compound	space group	system	experiment	theory	remark	result
zinc-blende beryllium selenide	F-43m	at a pressure of 4 GPa	-	LDA	-	Poisson's ratio (Voigt–Reuss–Hill average) 0.251; longitudinal sound velocity v_l (polycrystalline) 6.204 km s⁻¹; transverse sound velocity v_t of the polycrystalline aggregate 3.579 km s⁻¹; θ_D from elastic constants 471.4 K
tetragonal ScAlN2	P4/mmm	uniaxially strained by +3.6% along [110]	-	PBEsol	-	volume 10.1 Å^3/atom
hexagonal WHfN2	P-6m2	-	-	r2SCAN	-	E_form -1.01 eV/atom
tetragonal AgAl3	I4/mmm	-	-	MACE-MPA-0 (machine-learned potential)	-	volume 16.9 Å^3/atom
tetragonal In3P2Sb	I-4m2	-	-	PBEsol	-	bulk elastic modulus 57 GPa
BaPbSe2	P4/mmm	-	-	PET-OMAD-S (machine-learned potential)	-	volume 32.1 Å^3/atom
zinc-blende boron phosphide	-	-	band gap = 2.0 eV (zinc blende)	GW (G₀W₀@PBE)	-	computed VBM–CBM gap 1.92 eV
hexagonal ZrSiC2	P63mc	-	-	PET-OMAD-S (machine-learned potential)	-	Voigt–Reuss–Hill shear modulus 56.21 GPa; VRH Young's modulus 151.0 GPa; C11 260.1 GPa; C12 99.40 GPa; C13 103.8 GPa; C33 312.4 GPa
rhombohedral zinc silicon nitride (ZnSiN2)	R3m	-	-	SevenNet-l3i5+D3(BJ) (machine-learned potential)	-	C44 70.04 GPa; Poisson's ratio (Voigt–Reuss–Hill average) 0.310; longitudinal sound velocity v_l (polycrystalline) 8.033 km s⁻¹; transverse sound velocity v_t of the polycrystalline aggregate 4.216 km s⁻¹; θ_D from elastic constants 641.5 K
B1 lithium chloride	-	at a pressure of 7.5 GPa	LiCl (Fm-3m) at ambient pressure: band gap = 9.5 eV (approximate, exciton absorption not clearly separated, optical absorption)	LDA	-	computed VBM–CBM gap 6.56 eV
tetragonal Cd2BeSeTe2	I-4m2	-	-	PET-OMat-S (machine-learned potential)	-	frequency of the lowest Γ-point optical mode (negative values denote imaginary frequencies) 42.11 cm-1; directionally averaged lattice thermal conductivity κ_L at 300 K 5.969 W/mK; κ_ph(300 K) perpendicular to the c axis 6.539 W/mK; κ_l,avg (300 K, no isotope scattering) 6.124 W/mK
zinc selenide (ZnSe)	-	(111) in-plane biaxial strain of +2%, no out-of-plane cell relaxation	unstrained ZnSe (zincblende, F-43m): highest zone-centre phonon = 207 cm⁻¹ (Raman scattering)	PBEsol	without LO-TO splitting	highest phonon wavenumber at q = 0 (without LO–TO splitting) 200 cm-1
tetragonal ZrCO4	I41/amd	-	-	PBEsol	-	static dielectric constant κ 13.9
iridium (Ir)	-	uniaxially strained by +2.4% along [001]	unstrained Ir (Fm-3m): volume = 14.15 Å³/atom (diffraction)	r2SCAN	-	volume 14.4 Å^3/atom
orthorhombic disilicon dinitride oxide (Si2N2O)	Cmc21	at a pressure of 12 GPa	-	LDA	-	effective mass of electrons 0.48 m0
diamond (carbon)	-	biaxial ε_∥ = +0.8%, (001) plane	unstrained C (diamond, Fd-3m): electron mass = 0.386 m_e (single crystal, conductivity, time-resolved cyclotron resonance)	r2SCAN	-	effective mass of electrons 0.38 m0
hexagonal SiSn	P-6m2	biaxial ε_∥ = -1.6%, (0001) plane	-	r2SCAN	-	computed lowest direct bandgap 0.621 eV
hexagonal lithium peroxide	P63/mmc	-	volume = 8.37 Å³/atom (diffraction)	PBEsol	-	volume 8.0 Å^3/atom
trigonal HfTaCN	P3m1	-	-	PBEsol	-	intrinsic resistivity at 300 K 23.0 μΩ-cm
Li3Au	Fm-3m	-	volume = 15.64 Å³/atom (diffraction)	LDA	-	volume 14.4 Å^3/atom
hexagonal TaNbN2	P-6m2	-	-	AM05	-	E_form -1.26 eV/atom
hexagonal rhenium diboride	-	-	-	PBEsol	-	computed VBM–CBM gap 0.00 eV
Hf2TiC3	P-3m1	-	-	PBE	-	volume 11.8 Å^3/atom
Cu3Au-type ScPt3	-	+4.5% [001] uniaxial strain, lateral dimensions fixed	-	PBEsol	without LO-TO splitting	highest phonon wavenumber at q = 0 (without LO–TO splitting) 213 cm-1